DFT results

According to GFN1-xTB (tight binding), 6H-GeC in P63mc (started as P63mc (form 1)) has an isotropic aggregate VP of 7.340 km/s, a transverse sound velocity vt of the polycrystalline aggregate of 4.386 km/s and a Debye temperature from elastic constants of 623.9 K.

At the DFT (PBEsol) level, ordered InP₀.₆As₀.₄ in R3m (+1.5% uniaxial strain along [0001]) shows a strain-induced change in total energy of 1.778 meV per atom and an applied uniaxial stress (σ > 0 for tension) of 1.468 GPa.

According to MACE-MPA-0 (machine-learned potential), Sn₈CuSb in C222 has a lowest ω_opt(Γ) (< 0 if imaginary) of 15.07 cm-1.

According to PET-OMAD-S (machine-learned potential), cubic GeSe has a mean atomic volume of 21.5 A^3/atom. In experiments on GeSe (Pnma), the volume is 22.91 Å³/atom (diffraction).

At the DFT (PBEsol) level, NiAs-type AlP (-0.5% biaxial strain in the (0001) plane) shows a lowest ω_opt(Γ) (< 0 if imaginary) of 193.0 cm-1.

At the rev-vdW-DF2 level, 1T-PtSe₂ in P3̄m1 shows a mean atomic volume of 20.9 A^3/atom. In experiments on PtSe2 (P-3m1), the volume is 20.18 Å³/atom (diffraction).

According to HSE06@PBE, SnGe2Te3 in I4/mmm (remark: doubtful: the step to a band edge, which was taken from another method's bands, may not hold here) has a computed bandgap of 0.43 eV.

According to DFT-LDA, Ge3Sn3N8 in Pm has a CBM effective mass of 0.18 m_e.

According to HSE06 hybrid DFT, ordered PbHf₀.₅Ti₀.₅O₃ in P4/mmm (at 4 GPa) has a computed direct band gap of 2.827 eV.

According to DFT (PBE), CaCu3Ti4O12 in Im-3 (+1.5% biaxial strain in the (001) plane, other dimensions held) has an average nearest-neighbor distance of 2.027 Å, a shortest Ca–X distance (X in the first shell) of 2.629 Å and a maximum first-shell Ca–neighbour separation r_max of 2.657 Å.

According to AM05, PtCu in P4/mmm (at 6 GPa) (remark: doubtful) has a density of states N(E) averaged over approximately EF ± 0.2 eV of 0.924 states/eV per atom.

At the HSE06@PBE level, NbTaSe₅ in Cm (+1.5% uniaxial strain along [001]) shows a computed bandgap of 0.99 eV.

According to WC, NiPd₂PtGe₂ in P4̄m2 has a density of states N(E) averaged over approximately EF ± 0.2 eV of 0.179 states/eV per atom.

At the DFT (PBEsol) level, AlV₄C₃ in P6₃/mmc (on the lattice of V4InC3) shows a density of states N(E) averaged over approximately EF ± 0.4 eV of 0.424 states/eV per atom.

According to DFT (PBEsol), MoZr₂Ti₂C₅ in R3m (+3% biaxial strain in the (0001) plane) has a computed bandgap of 0.00 eV.

At the DFT (PBE) level, HgPbSe₂ in R3̄m (at 1.5 GPa) (remark: doubtful) shows a density of states N(E) averaged over approximately EF ± 0.2 eV of 0.171 states/eV per atom.

According to PET-MAD-S 1.6+D3(BJ) (machine-learned potential), α-PtO₂ in P3̄m1 (+1.2% biaxial strain in the (0001) plane) (remark: without LO-TO splitting) has an ω_max(Γ) of 558 cm-1. As measured, unstrained PtO2 (α, P-3m1) has a highest zone-centre phonon of 560 cm⁻¹ (Eg, highest of Raman-active modes only, Raman scattering).

According to r2SCAN meta-GGA, ordered Al₀.₁₂₅In₀.₁₂₅Ga₀.₇₅Sb₀.₇₅As₀.₂₅ in Imm2 (-2.4% uniaxial strain along [010]) has a mean atomic volume of 27.9 A^3/atom.

According to r2SCAN meta-GGA, a 2D form of MoSe₂ has an EA of 4.04 eV.

At the DFT (PBE) level, In₃BN₄ in P3m1 shows a lowest ω_opt(Γ) (< 0 if imaginary) of -305.8 cm-1.

At the DFT (PBEsol) level, HfSiO₄ in P3̄m1 shows a CBM effective mass of 0.81 m_e.

At the DFT-LDA level, Pt₉Fe₂Mn in P4/mmm shows a mean atomic volume of 14.1 A^3/atom.

At the DFT-LDA level, MnAl₄ in R3̄m (at 4.5 GPa) shows a density of states N(E) averaged over approximately EF ± 0.2 eV of 0.578 states/eV per atom, a spin polarization around the Fermi energy of -7.32 % and a largest local spin magnetic moment μ_spin of 1.502 μ_B.

According to DFT (PBE), Al₁₂NiLu₄ in Im3̄m has a total magnetic moment per atom of 0.00 μB/atom.